Simulation summary

Within SevenNet-0 (machine-learned potential), a substitutional Cd impurity (Cd_In) in fcc In (sublattice concentration 1/27) is found to have an energy of substitution of 0.1 eV.
The (11-20) face of wurtzite CdS [P63mc] (8.3 Å thick layer) was studied in DFT-PBEsol, where its calculated VBM–CBM gap equals 1.9 eV. Measurements on bulk CdS (P63mc) find a band gap of 2.4 eV (295 K).
Bi substituting for Zr (Bi_Zr) (3-fold site) in ZrWN2 [P-6] (Bi doping level: 16.7%) was studied in optB88-vdW, where its average DOS within approximately ±0.4 eV of the Fermi level equals 0.202 states/eV per atom.
zinc-blende GaN [F-43m] was studied in DFT-PBEsol, where its longitudinal sound velocity v_l (polycrystalline) equals 7.344 km s⁻¹, its polycrystalline shear wave velocity equals 4.170 km s⁻¹ and its θ_D from the mean sound velocity equals 614.0 K. In the lab, GaN (P63mc) shows a longitudinal speed of sound of 7.8 km/s (from the single-crystal elastic constants) and a transverse speed of sound of 4.44 km/s (from the single-crystal elastic constants). In the lab, GaN (wurtzite, P63mc) shows a Debye temperature of 600 K.
Within DFT (r2SCAN), the (001) face of LuAgSe2 [P212121] (20.1 Å thick layer) is found to have an ionisation energy of 6.1 eV.
Within RPBE, the (100) face of In2TeS [Pmn21] (6.3 Å thick layer) is found to have an electron affinity of 4.6 eV.
Within PBE+D3(BJ), a neutral vacancy on the Cd sublattice (V_Cd) (next to 2 S and 2 Se) in Cd2Zn2S3Se [Pmm2] (cell size N_atoms = 32) is found to have a calculated largest energy gap near the Fermi level of 1.466 eV and a calculated energy separation between the highest filled and lowest empty states of 0.000 eV.
A two-dimensional crystal of AuBiAsCl [R3m] (1 ML) was studied in vdW-DF-C09, where its average DOS within approximately ±0.2 eV of the Fermi level equals 0.609 states/eV per atom.
Within PW91, the (100) surface of HfO2 [P42/nmc] (9.0 Å film) is found to have a calculated smallest direct gap of 3.253 eV. As measured, bulk HfO2 (monoclinic, P21/c) has a smallest direct gap of 5.61 eV (powder, 300 K, diffuse reflectance).
Within optB88-vdW, the (101) surface of TlSe-type InTlTe2 [I4/mcm] (10.8 Å film) (remark: doubtful: the cells may differ in a second way, such as a distortion that only some of them made, so their differences needn't come from the stated change) is found to have an electron affinity of 4.1 eV.
Within PET-OMat-S (machine-learned potential), a neutral Ir-on-Sc antisite defect (Ir_Sc) in C15 ScIr2 [Fd-3m] (in the iridium-rich limit, using a cell of 24 atoms) is found to have a ΔE_f of 1.3 eV.
Within rigid-ion Morse (force field), the (11-20) face of lithium niobate-type ZnGeO3 (7.5 Å thick layer) is found to have an E_surf of 1.8 J/m2.
CoNiSi2 [P4/mmm] was studied in r2SCAN+rVV10, where its average DOS within approximately ±0.2 eV of the Fermi level equals 0.482 states/eV per atom and its average Fermi velocity equals 4.298 10⁵ m/s.
Within DFT-PBEsol, Ta substituting for Ti (Ta_Ti) in TiSiO4 [C2] (sublattice concentration 1/6) is found to have an energy of substitution of 2.2 eV.
Within rev-vdW-DF2, a sheet of HfZrN2Cl2 [C2/m] (1 layer) is found to have an electron affinity of 4.8 eV.
A two-dimensional crystal of monoclinic InSe [C2/m] (3-layer-thick film) was studied in DFT (LDA), where its m_e* equals 0.29 mₑ.